Calculated properties

Cs3K2AgSb2 (R-3m) | PET-OMAD-S (machine-learned potential) | formation energy: -0.4 eV per atom
MgV2Ga4 (I4/mmm) | DFT (PBEsol) (remark: without LO-TO splitting) | highest zone-center phonon frequency: 298 cm⁻¹
Zr3Se2Te4 (P-3m1) | HSE06+D3(BJ) | formation energy: -1.2 eV per atom
Ba4BiAsO8 (Cmmm), +0.75% uniaxial strain along [100] | HISS+SOC | volume: 16 Å³ per atom
B2 ScAg (Pm-3m) | DFT (PBEsol) | volume: 19 Å³ per atom [experiment: volume = 19.86 Å³/atom (diffraction)]
Co6ZnGaSi4 (P6/mmm) | r2SCAN meta-GGA | density of states within about 0.4 eV of the Fermi level: 0.570 states/eV per atom | spin polarisation near the Fermi level: -50.78 % | largest spin moment on one atom: 0.724 μB
La2ScAg3 (P4/mmm) | PET-OMat-S (machine-learned potential) (remark: without LO-TO splitting) | highest zone-center phonon frequency: 158 cm⁻¹
Hf2Nb2C3N (Pmmm) | r2SCAN meta-GGA | density of states within about 0.2 eV of the Fermi level: 0.224 states/eV per atom